Computed values

Si2N2O [Cmc2_1] was studied in PET-MAD-S 1.6 (machine-learned potential), where its cell volume per atom equals 11.9 Å³/atom. In experiments on Si2N2O (Cmc21), the volume is 11.81 Å³/atom (diffraction).